{"formula": "La5PtGa2", "sg": "Pbam", "xc": "DFT-r2SCAN", "V/N [Å3/atom]": 30}
{"formula": "Ca6Ga2NF", "sg": "Fm-3m", "xc": "DFT-r2SCAN", "V/N [Å3/atom]": 23}
{"formula": "HoCuPb", "sg": "P63mc", "xc": "DFT-r2SCAN", "V/N [Å3/atom]": 22}
{"formula": "ZrW4Mo5", "sg": "P4/mmm", "xc": "DFT-r2SCAN", "V/N [Å3/atom]": 16}
{"formula": "YbCu3Mn4O12", "sg": "Im-3", "xc": "r2SCAN+U", "V/N [Å3/atom]": 9}
{"formula": "Pd8InAl2", "sg": "C2/m", "xc": "DFT-r2SCAN", "V/N [Å3/atom]": 15}
{"formula": "Y2RuZn3", "sg": "R-3m", "xc": "DFT-r2SCAN", "V/N [Å3/atom]": 18}
{"formula": "Pt3In7", "sg": "Im-3m", "xc": "DFT-r2SCAN", "V/N [Å3/atom]": 21, "experimental value": "volume = 20.95 Å³/atom (293 K, diffraction)"}
{"formula": "Ba2Ti6O13", "sg": "C2/m", "xc": "r2SCAN+U", "V/N [Å3/atom]": 13}
{"formula": "LiAcPuO5", "sg": "C2/c", "xc": "DFT-r2SCAN", "V/N [Å3/atom]": 15}
{"formula": "Sr2ZnNbO6", "sg": "C2/m", "xc": "DFT-r2SCAN", "V/N [Å3/atom]": 13}
{"formula": "CsSrMn2I8", "sg": "P-3", "xc": "r2SCAN+U+rVV10", "V/N [Å3/atom]": 43}
{"formula": "La2NpPuN6", "sg": "P21/c", "xc": "DFT-r2SCAN", "V/N [Å3/atom]": 15}
{"formula": "Cs2SrThSe4", "sg": "P2/m", "xc": "r2SCAN+rVV10", "V/N [Å3/atom]": 36}
{"formula": "ScTiCr4", "sg": "I-4m2", "xc": "DFT-r2SCAN", "V/N [Å3/atom]": 16}
{"formula": "cerium oxide fluoride (CeOF)", "sg": "R-3m", "xc": "r2SCAN+U", "V/N [Å3/atom]": 15}